Simulation summary

With PBEsol, we obtain for the (010) surface plane of PbIn (C2/m) (thickness t = 13.7 Å) a work function φ of 3.75 eV.
With RPBE, we obtain for a slab cut parallel to the (100) plane of NiSi (nickel monosilicide) (around 10 angstroms thick, outermost silicon swapped out for germanium) a work function φ of 4.54 eV.
With PBE+D3(BJ), we obtain for a sheet of TiSnSe4 (C2/m) (2 layers) a work function φ of 5.72 eV.
With PBEsol+SOC, we obtain for the (11-20) surface plane of NbP (niobium monophosphide) (P-6m2) (thickness t = 6.6 Å) a work function φ of 4.14 eV.
Calculations on the (110) surface plane of NaCl-type thorium monosulphide (thickness t = 4.0 Å) with r2SCAN+SOC yield a work function φ of 3.06 eV. When ThS (Fm-3m) is measured, the work function is 3.4 eV (Richardson value, A = 100 A/cm2K2, thermionic emission).
With revPBE, we obtain for the (101) surface plane of NiCoSi4 (P4/mmm) (thickness t = 6.2 Å) a work function φ of 4.86 eV.
Calculations on a sheet of 3R-TaS2 (R3m) (2 layers) with PBE+D3(BJ) yield a work function φ of 5.94 eV. Experimentally, TaS2 (P63/mmc) has a work function of 5.6 eV.
Calculations on the (111) surface of Cu (Fm-3m) (8.4 Å film) with PBE yield a work function φ of 4.75 eV. In the lab, the (111) surface of Cu (Fm-3m) shows a work function of 4.95 eV (fcc, (111) face).
Calculations on a sheet of Zn3SiSe (P3m1) (2 layers) with rev-vdW-DF2 (remark: doubtful) yield a work function φ of 4.79 eV.
Calculations on the (110) surface plane of Zn2AuV (P4/mmm) (thickness t = 3.9 Å) with PBE yield a work function φ of 4.42 eV.
With PBE, we obtain for a (001) film of Pd (about 10 Å thick, with Co for the outermost Pd) a work function φ of 4.32 eV.
Calculations on the (010) surface plane of Al2Ti (Cmmm) (thickness t = 18.2 Å) with PBE yield a work function φ of 4.25 eV.
Calculations on the (100) surface plane of FeB-type titanium monosilicide (thickness t = 9.8 Å) with PBE yield a work function φ of 2.98 eV.
With PBEsol, we obtain for the (010) surface plane of orthorhombic cobalt ditelluride (thickness t = 15.7 Å) a work function φ of 4.81 eV.
Calculations on lead on the gallium site (PbGa) in a sheet of ordered Al0.5Ga0.5Te (Pb doping level: 12.5%) with LDA yield a work function φ of 4.45 eV.
With PBE+D3(BJ), we obtain for a sheet of Sr2CuO2I2 (I4/mmm) (1 layer) a work function φ of 6.02 eV.
Calculations on the (110) surface plane of NiCo2Fe3 (P4/mmm) (thickness t = 8.1 Å) with PBEsol yield a work function φ of 4.68 eV.
Calculations on the (110) surface plane of ordered Zr0.5Ti0.5N (P4/mmm) (thickness t = 8.8 Å) with PBEsol yield a work function φ of 2.38 eV.
With LDA, we obtain for the (001) surface plane of pseudobrookite-type trititanium pentaoxide (thickness t = 9.7 Å) a work function φ of 3.50 eV.
Calculations on a slab cut parallel to the (100) plane of InBi (indium monobismuthide) (around 12 angstroms thick, outermost bismuth swapped out for antimony) with PBE yield a work function φ of 4.24 eV.
With PBE, we obtain for the (100) surface of Y3Ag2 (P4/mbm) (12.5 Å film) a work function φ of 3.43 eV.
With rev-vdW-DF2, we obtain for an atomically thin sheet of 1T-iron dichloride (P-3m1) (2-layer-thick film) a work function φ of 5.69 eV.
With PBEsol, we obtain for the (110) surface plane of rock-salt hafnium(III) nitride (Fm-3m) (thickness t = 6.4 Å) a work function φ of 3.51 eV. When HfN (Fm-3m) is measured, the work function is 3.7 eV.
With vdW-DF2, we obtain for the (010) surface plane of ordered Hf0.5Ti0.5Ge (Amm2) (thickness t = 3.8 Å) a work function φ of 3.98 eV.